Computed values

1. CsYCdSe3 in Cmcm: r²SCAN+rVV10 shear modulus μ 18 GPa, E-modulus 44 GPa
2. (105) tetragonal Ga₂InAg₃Se₆ surface in I4̄, No. 82: r²SCAN+rVV10 γ_surf 0.50 J/m²
3. (110) monoclinic Ca₂Ge₃O₈ surface in C2/m, No. 12: r2SCAN meta-GGA γ_surf 0.98 J/m²
4. Pt2InSb in P-6m2: r²SCAN+rVV10, from the optical spectrum free-carrier plasma energy 6.68 eV
5. Na2MgTl in F-43m: r²SCAN, from the optical spectrum free-carrier plasma energy 4.86 eV
6. triclinic TiCa₄N₄ in P1̄, No. 2: r2SCAN meta-GGA cell volume per atom 15.7 Å^3/atom [measured: volume 15.77 Å³/atom (diffraction)]
7. (001) tetragonal CoCaN surface in P4₂/mmc, No. 131: r2SCAN meta-GGA (remark: may be polar) γ_surf 1.70 J/m²
8. (201) cubic K₃AsSe₃ surface in P2₁3, No. 198: r²SCAN+rVV10 (remark: perhaps lowered by a distortion) γ_surf 0.36 J/m²
9. NaSrZrSbO6 in F-43m, (110) surface: r2SCAN meta-GGA γ_surf 1.44 J/m²
10. tetragonal CuFeSb in P4/nmm, No. 129: r2SCAN meta-GGA net magnetization 0.87 μB per atom [measured: saturation moment per atom 0.5667 μB (polycrystal, 2 K, SQUID magnetometry)]
11. Sr3V3Sb2O14 in P-1: r2SCAN meta-GGA cell volume per atom 14.7 Å^3/atom
12. tetragonal PdIrLaGe₂ in P4/nmm, No. 129: r²SCAN with the coupling to phonons Sommerfeld constant γ from r2SCAN 10.49 mJ/(mol K²)
13. Ho3ScO6 in R-3: HSE06, of the electrons alone, at long wavelengths birefringence 0.020, real part of the refractive index 1.911
14. orthorhombic MoMg₃N₄ in Pmn2₁, No. 31: Boltzmann equation in r²SCAN wave-like tunneling fraction of the lattice thermal conductivity at 300 K from the Boltzmann transport equation with r2SCAN 0.68 %, max/min LTC anisotropy at 300 K (DFT-r2SCAN + BTE) 1.27, minimum over directions of the lattice thermal conductivity κl at 300 K from r2SCAN Boltzmann transport 34.04 W/mK, average frequency-normalised phonon linewidth at 300 K (Boltzmann transport, r2SCAN) 0.65 %, κl,avg at T = 300 K (r²SCAN) 39.5 W/mK
15. R-Nb₂O₅: HSE06 hybrid DFT calculated VBM–CBM gap 3.73 eV [measured: Nb2O5 (phase not stated): band gap 3.4 eV (approximate)]
16. tetragonal SnHgRb₂Te₄ in I4̄2m, No. 121: Boltzmann equation in r²SCAN wave-like tunneling fraction of the lattice thermal conductivity at 300 K from the Boltzmann transport equation with r2SCAN 14.22 %, max/min LTC anisotropy at 300 K (DFT-r2SCAN + BTE) 2.14, minimum over directions of the lattice thermal conductivity κl at 300 K from r2SCAN Boltzmann transport 0.39 W/mK, average frequency-normalised phonon linewidth at 300 K (Boltzmann transport, r2SCAN) 4.68 %, lattice thermal conductivity (κxx + κyy + κzz)/3 at 300 K (r2SCAN, BTE) 0.54 W/mK